When Ir2EuSi2 (I4/mmm) is measured, the volume is 16.78 Å³/atom (diffraction). Calculations on Ir2EuSi2 (space group I4/mmm) with BLYP yield an atomic volume of 18.2 Å³ per atom. With r2SCANh, we obtain for InBiBa2S5 (space group Cmc21) a calculated minimum direct band gap of 2.84 eV. Measurements on Bi4Si3O12 (I-43d) find a static permittivity of 13.7 (eulytite, single crystal, 298 K). Calculations on Bi4Si3O12 (bismuth orthosilicate) (space group I-43d) with PBE+D3 yield a static k value of 16.8. When KSb (P21/c) is measured, the volume is 37.39 Å³/atom (diffraction). Calculations on KSb (space group P21/c) with r2SCAN-L yield an atomic volume of 38.1 Å³ per atom.